Simulation summary

Within HSE, a (001) slab of Rh5NiIn6 (space group P2/m, monoclinic) (film 6.8 angstroms in thickness) is found to have a calculated band gap of 0.00 eV.
Within HSE, a (110) slab of TaNi5 (space group C2/m, monoclinic) (film 12.8 angstroms in thickness) is found to have a calculated band gap of 0.00 eV.
The (110) surface of Mg2Zn3Ga4 (space group Fmmm) (8.8 Å film) was studied in HSE, where its calculated band gap equals 0.00 eV.
Within vdW-DF-C09, a (10-11) slab of Ir4Rh (space group R-3m, rhombohedral) (film 7.0 angstroms in thickness) is found to have a calculated band gap of 0.00 eV.
Within HSE, SrBiO2Cl (space group P2_1/m, monoclinic) is found to have a calculated band gap of 4.73 eV. Experimentally, SrBiO2Cl (Cmcm) has a band gap of 3.5 eV (powder).
The (001) surface of RhPt8Al2 (space group C2/m) (17.7 Å film) was studied in HSE, where its calculated band gap equals 0.00 eV.
Within GGA-PBEsol, a (001) slab of IrCo (space group I4_1/amd, tetragonal) (film 7.4 angstroms in thickness) is found to have a calculated band gap of 0.00 eV.
Within r2SCAN+D3(BJ), Bi2Sb4Se3Te6 (space group Cm, monoclinic) is found to have a calculated band gap of 0.30 eV.
La3YBi3Sb (space group Amm2, orthorhombic) was studied in HSE, where its calculated band gap equals 0.00 eV.
Within GGA-PBEsol, CoPt2Pd (space group R-3m, rhombohedral) is found to have a calculated band gap of 0.00 eV.
Within DD-RSH-CAM, CsKMg2Sb2 (space group P4mm) is found to have a calculated band gap of 1.86 eV.
Within r2SCAN+D3(BJ)-ATM, a (100) slab of RbKSc2As2O (space group I4mm, tetragonal) (film 6.5 angstroms in thickness) is found to have a calculated band gap of 0.00 eV.